Calculated properties

Crystal; Space group; System; Theory; Remark; Work function φ [eV]; experimental value
copper (Cu); Fm-3m, #225; (553) slab, non-reconstructed, misoriented from the (111) plane; RPBE on rescaled PBEsol geometries; not checked against measurements; 4.37; Cu (Fm-3m): work function = 4.5 eV (approximate value)
copper dialuminide (CuAl2); I4/mcm, #140; (101) slab, outer planes as cut: Al/Cu/Al/Al at depths of 0.0/0.3/0.7/1.9 Å, axes: 6.0 × 6.0 × 4.9 Å; r²SCAN+rVV10//rev-vdW-DF2; not checked against measurements; 4.67; -
nickel monoaluminide (NiAl); Pm-3m, #221; (3 -1 1) surface plane, unreconstructed, vicinal to Al-ended (100), lowest-energy edge termination in PBEsol at midway chemical potentials, whose least coordinated atom is Al with 7 neighbours, with 1 fewer Al atom per period than the crystal and its terraces would have; LDA on rescaled PBEsol geometries; not checked against measurements; 4.46; -
cobalt (Co); P6_3/mmc, #194; (0001) slab, no reconstruction; PBEsol; not checked against measurements; 5.11; Co (hcp, P63/mmc): work function = 5.1 eV ((0001) face, 300 K, photoemission)
rhodium silicide (RhSi); Pnma, #62; (100) slab, outer planes as cut: Rh2/Si/Si/Rh2 at depths of 0.0/1.0/1.8/2.8 Å, axes: 5.6 × 3.1 × 6.4 Å; RPBE//rev-vdW-DF2; not checked against measurements; 4.27; -
dinickel silicide (Ni2Si); Pnma, #62; (100) slab, outer planes as cut: Si/Ni/Ni/Ni at depths of 0.0/0.2/0.9/1.3 Å, axes: 5.0 × 3.7 × 7.0 Å; optB88-vdW//rev-vdW-DF2; not checked against measurements; 4.92; Ni2Si (Pnma): work function = 4.9 eV
cobalt disilicide (CoSi2); Fm-3m, #225; (221) slab, outer planes as cut: Co/Si2/Co/Si2 at depths of 0.0/0.4/0.9/1.3 Å; optB88-vdW//rev-vdW-DF2; not checked against measurements; 4.85; CoSi2 (Fm-3m): work function = 4.4 eV
ruthenium aluminide (RuAl); Pm-3m, #221; (3 3 -1) surface plane, unreconstructed, vicinal to (110), second most stable step-edge termination (PBEsol, mid-range chemical potentials), lowest-coordinated atom 7-fold Ru, deficit of 0.5 Al atoms per period relative to bulk plus terraces; LDA on rescaled PBEsol geometries; not checked against measurements; 5.00; -
tungsten disilicide (WSi2); I4/mmm, #139; (211) slab, outer planes as cut: Si/W/Si/Si at depths of 0.0/0.5/1.0/1.4 Å, axes: 3.2 × 3.2 × 7.9 Å; r²SCAN+rVV10//rev-vdW-DF2; not checked against measurements; 4.68; WSi2 (I4/mmm): work function = 4.7 eV (300 K)
niobium trialuminide (NbAl3); I4/mmm, #139; (213) slab, outer planes as cut: Al/Nb/Al/Al at depths of 0.0/0.4/0.7/1.1 Å, axes: 3.8 × 3.8 × 8.6 Å; rev-vdW-DF2; not checked against measurements; 4.37; -
nickel disilicide (NiSi2); Fm-3m, #225; (211) slab; r²SCAN+rVV10//rev-vdW-DF2; not checked against measurements; 4.97; NiSi2 (Fm-3m): work function = 5.03 eV
scandium trialuminide (Al3Sc); Pm-3m, #221; (210) slab, outer planes as cut: Al2/AlSc/Al2/AlSc at depths of 0.0/0.9/1.8/2.7 Å; RPBE//rev-vdW-DF2; not checked against measurements; 4.42; -
titanium disilicide (TiSi2); Fddd, #70; (111) slab, outer planes as cut: Ti/Ti/Si/Si at depths of 0.0/0.9/1.3/2.2 Å, axes: 4.8 × 8.3 × 8.5 Å; optB88-vdW//rev-vdW-DF2; not checked against measurements; 3.44; TiSi2 (Fddd): work function = 3.95 eV
two layers of pseudomorphic Ag on Ru(0001); -; -; RPBE; the added element's arrangement is assumed; 4.45; -
nickel monosilicide (NiSi); Pnma, #62; (110) slab, outer planes as cut: Si/Si/Ni2/Si at depths of 0.0/0.4/0.9/1.4 Å, axes: 5.2 × 3.4 × 5.6 Å; optB88-vdW//rev-vdW-DF2; not checked against measurements; 4.76; NiSi (Pnma): work function = 4.82 eV
IrSi; Pnma; (101) surface, outer planes as cut: Ir2/Ir2/Si/Si at depths of 0.0/1.7/1.9/2.5 Å, axes: 5.6 × 3.3 × 6.3 Å; r²SCAN+rVV10//rev-vdW-DF2; not checked against measurements; 4.74; IrSi (Pnma): work function = 5.08 eV (photoemission in UHV)
palladium silicide (Pd2Si); P-62m, #189; (10-10) slab, outer planes as cut: Pd/Pd/Si/Pd at depths of 0.0/1.2/1.5/1.9 Å; rev-vdW-DF2; not checked against measurements; 4.81; Pd2Si (P-62m): work function = 5.1 eV
cobalt monosilicide (CoSi); P2_13, #198; (301) slab, outer planes as cut: Co/Co/Co/Co at depths of 0.0/0.2/0.3/0.5 Å; optB88-vdW//rev-vdW-DF2; not checked against measurements; 4.65; CoSi (P213): work function = 4.87 eV (polycrystal)
platinum silicide (PtSi); Pnma, #62; (101) slab, outer planes as cut: Si/Pt2/Pt/Pt at depths of 0.0/0.2/1.7/1.8 Å, axes: 5.7 × 3.6 × 6.0 Å; rev-vdW-DF2; not checked against measurements; 4.98; PtSi (Pnma): work function = 4.97 eV